DFT results

Crystal; Space group; System; Theory; Remark; Result; experiment
FeSc₃O; No. 221; -1% biaxial strain in the (111) plane; PET-OMat-S (machine-learned potential); without LO-TO splitting; highest phonon wavenumber at q = 0 (without LO–TO splitting) 452 1/cm; -
SnO₂; No. 61; -; r2SCAN+rVV10; -; volume 10.9 A^3/atom; SnO2 (P42/mnm): volume 11.91 Å³/atom (diffraction)
WC-type MoN; P-6m2; -; PET-OMAD-S (machine-learned potential); -; bulk modulus 326 GPa; MoN (hexagonal delta, P63mc): bulk modulus 335 GPa (powder, synchrotron XRD in diamond-anvil cell)
WRuO₅; No. 38; -; DFT-r2SCAN; -; "unit-cell edge length a 3.728 Å; b 3.913 Å; cell length c 12.32 Å; density ρ 6.740 g/cm³; average distance from each atom to its closest neighbor 1.876 Å"; -
Ta2Au; Fmmm; on the lattice of Ta2Pd; DFT-r2SCAN; -; frequency of the lowest Γ-point optical mode (negative values denote imaginary frequencies) 77.85 1/cm; -
RuV₂Ti; No. 71; -; DFT (LDA); -; "electronic density of states near the Fermi level (within about 0.2 eV) 0.661 states/eV per atom; Fermi-surface average of v_F 4.354 10⁵ m/s"; -
CaCd2Zn2Te5; R3m; -0.75% uniaxial strain along [0001]; DFT-r2SCAN; -; frequency of the lowest Γ-point optical mode (negative values denote imaginary frequencies) 10.90 1/cm; -
Mo2PtRh; Pmm2; -; DFT-PBEsol; -; "frequency of the lowest Γ-point optical mode (negative values denote imaginary frequencies) 121.3 1/cm; electron-phonon coupling parameter 0.316; electron MFP at room temperature 9.341 nm"; -
ordered In₀.₅Ga₀.₅S₀.₅Se₀.₅; No. 160; -; rVV10; -; volume 26.3 A^3/atom; -
ZrCa₆Se₈; No. 225; -; PET-OMat-S (machine-learned potential); -; "v_L (polycrystal) 4.505 km/s; polycrystalline transverse sound velocity 2.687 km/s; Debye temperature Θ_D from the average sound velocity 292.8 K"; -
ZnPdPtSc; No. 119; -; DFT-PBEsol; -; "single-crystal elastic constant C13 142.2 GPa; single-crystal elastic constant C33 213.0 GPa; single-crystal elastic constant C44 80.40 GPa; Drude plasma energy ħω_p averaged over directions 5.055 eV; Drude plasma frequency for light polarized in the basal plane 3.373 eV; Drude plasma energy ħω_p along the c axis 7.342 eV"; -
HfCaNa₂Te₄; No. 10; at 8 GPa; DFT-r2SCAN; without LO-TO splitting; highest phonon wavenumber at q = 0 (without LO–TO splitting) 255 1/cm; -
InNb₂Hf₂; No. 139; -; HISS; -; volume 20.3 A^3/atom; -
SnPt₂VCa; No. 119; -; PET-OMat-S (machine-learned potential); -; "G_Hill 22.81 GPa; Young's modulus (Voigt–Reuss–Hill average) 63.33 GPa; single-crystal elastic constant C11 110.0 GPa; single-crystal elastic constant C12 74.60 GPa; single-crystal elastic constant C13 89.99 GPa; single-crystal elastic constant C33 143.4 GPa"; -
Nb2Co5Rh; I4/mmm; -; DFT-PBEsol; -; "v_L (polycrystal) 6.778 km/s; polycrystalline transverse sound velocity 3.837 km/s; Debye temperature Θ_D from the average sound velocity 554.1 K"; -
TaGe2; P6222; at 5 GPa; DFT-r2SCAN; -; volume 15.6 A^3/atom; TaGe2 (P6222) at ambient pressure: volume 15.79 Å³/atom (diffraction)